| crystal | space group | case | experiment | functional | remark | result |
|---|---|---|---|---|---|---|
| Pt1 Se3 Te1 V1 | - | nanosheet | - | PBEsol+SOC | doubtful | electron work function 5.0 eV |
| Ca2Pt2In | C2/c | - | - | DFT-r2SCAN | - | volume per atom 23 Å3/atom |
| IrNi$_5$ (10$\bar{1}$0) surface | P$\bar{6}$2m | slab thickness = 11.3 Å | - | DFT-HSE06 | - | net magnetic moment μ 0.9 Bohr magnetons per atom |
| ordered Sn$_{0.125}$Ge$_{0.875}$ | P$\bar{4}$m2 | neutral tin monovacancy, germanium-rich, 32 atoms/cell | - | r2SCAN+rVV10 | doubtful: it includes the strain energy of another functional's geometry | energy of formation 2.8 eV |
| BaPtPdAl$_2$ (1 1 0) surface | Cmme | slab thickness = 6.7 Å | - | DFT-PBEsol | - | calculated energy band gap 0.0 eV |
| YTlSSe | P63mc | (11-20) surface, 6.0 Å film | - | DFT-PBEsol | - | EA 2.9 eV |
| LaIr (10$\bar{1}$0) surface | P6$_3$/mmc | slab thickness = 7.7 Å | - | r2SCAN+SOC | - | surface energy γ 1.0 J/m2 |
| LaRuIrB$_2$ (1 0 0) surface | I$\bar{4}$m2 | slab thickness = 3.9 Å | - | PBEsol+DMFT | - | largest paramagnetic-state d-shell local moment at long times 0.066 μ_B; highest instantaneous on-site magnetic moment of the d electrons 1.484 μ_B; quasiparticle mass renormalization 1.046 |
| LaNiGa3 | I-4m2 | - | - | DFT-r2SCAN | - | density of states within about 0.2 eV of the Fermi energy 0.483 states/eV per atom |
| RaMnTeO$_6$ | P312 | neutral oxygen monovacancy, 27 atoms per supercell | - | DFT-r2SCAN | doubtful: the result may have an error that comes from the set-up or the analysis | maximum local spin moment 2.646 μ_B |
| Al$_2$GeSiO$_7$ | Cc | neutral oxygen monovacancy (site 3 of 7), 44 atoms per supercell | - | DFT-HSE06 | - | calculated largest E$_g$ near the Fermi energy 4.611 eV; calculated HOMO-LUMO gap 4.611 eV |
| Ta2WMoC4 | P3m1 | neutral C vacancy (next to 3 Mo and 3 Ta), 32-atom cell | - | DFT-HSE06 | - | density of states within about 0.4 eV of the Fermi energy 0.305 states/eV per atom |
| HgAl$_2$Po$_4$ | I$\bar{4}$ | substitutional tellurium impurity at the polonium site, on 1 of 20 sublattice sites | - | DFT-HSE06 | doubtful: it includes the strain energy of another functional's geometry | substitution energy -0.3 eV |
| Nb$_{12}$Ta$_3$Mo | Amm2 | - | - | DFT-r2SCAN | - | average distance between Ta and its 8 nearest neighbours 2.864 Å |
| CaMnCl6 | C2 | sheet, 1 layer | - | DFT (LDA) | - | calculated energy band gap 1.6 eV |
| Ru5Pt4 | I4/mmm | - | - | DFT-r2SCAN | - | a-axis length 8.178 Å; c lattice constant 3.839 Å |
| La$_4$PdPS$_2$ | P2/m | - | - | DFT-r2SCAN | - | a-axis length 7.329 Å; lattice parameter b 4.207 Å; c lattice constant 7.354 Å; crystallographic density D$_x$ 5.856 g/cm^3; mean NN distance 2.975 Å; angle β between the conventional lattice vectors a and c 108.7 degrees |
| HfS (1 1 0) surface | I4$_1$md | slab thickness = 3.6 Å | - | DFT-r2SCAN | - | electron work function 3.1 eV |
| TiNbNi$_2$Zn$_2$ | - | (10$\bar{1}$0) surface slab, roughly 15 Å in thickness, outermost Ni sites occupied by Pt | - | DFT-HSE06 | - | electron work function 4.9 eV |
| Au$_4$In$_3$Sb$_3$ | P3m1 | substitutional cadmium impurity at the gold site (site 3 of 4), x_Cd = 25% | - | MS2 | - | density of states within about 0.4 eV of the Fermi energy 0.418 states/eV per atom |
| K$_2$TaSnO$_6$ | Fm$\bar{3}$m | - | - | DFT-PBEsol | - | a-axis length 8.076 Å |
| NbMo (0 0 1) surface | Fd$\bar{3}$m | slab thickness = 12.8 Å | - | PET-OMat-S (machine-learned potential) | - | surface energy γ 2.8 J/m2 |
| K3BP2 | C2/c | neutral P vacancy, 24-atom cell | - | WC | - | calculated largest E$_g$ near the Fermi energy 1.565 eV; calculated HOMO-LUMO gap 0.000 eV |
| Ag2HgSnSe2Te2 | C2 | Pb substituting for Ag, 1 in 8 | - | DFT-HSE06 | - | calculated largest E$_g$ near the Fermi energy 0.433 eV; calculated HOMO-LUMO gap 0.000 eV |
| KHS | Pmc2$_1$ | - | - | DFT-HSE06 | - | calculated E$_g$^dir 4.106 eV |
| Sc6C2Bi3 | I4/mmm | - | - | DFT-r2SCAN | - | density of states within about 0.4 eV of the Fermi energy 0.358 states/eV per atom |
| Ba$_2$WO$_5$ | Pnma | substitutional calcium impurity at the barium site (site 1 of 2), on 1 of 8 sublattice sites | undoped Ba2WO5 (Pnma): band gap 3.9 eV (powder, UV-vis diffuse reflectance) | DD-RSH-CAM | - | calculated largest E$_g$ near the Fermi energy 5.234 eV; calculated HOMO-LUMO gap 5.234 eV |
| Pt$_9$Pd$_2$Au | P4/mmm | - | - | DFT-r2SCAN | - | a-axis length 3.953 Å; c lattice constant 11.80 Å |
| A-type Y$_2$O$_3$ | - | substitutional rhodium impurity at the yttrium site, on 1 of 12 sublattice sites | - | BEEF-vdW | - | substitution energy 8.3 eV |
| V$_4$PdS$_8$ | I$\bar{4}$m2 | neutral sulfur monovacancy (4-fold site), 26 atoms per supercell | - | DFT-r2SCAN | - | average outward displacement of the defect's nearest neighbors 0.009 Å; maximum change in position of a host atom 0.197 Å |
| Ta$_5$NbMo$_6$ | Immm | - | - | DFT-PBEsol | - | density of states within about 0.4 eV of the Fermi energy 0.722 states/eV per atom |
| ilmenite-type CuVO$_3$ | R$\bar{3}$ | substitutional cadmium impurity at the vanadium site, on 1 of 8 sublattice sites | - | DFT-r2SCAN | - | a-axis length 5.008 Å; c lattice constant 13.94 Å; mean dopant–neighbour distance over the 3 closest atoms 2.108 Å; relative change in mean atomic volume 2.407 % |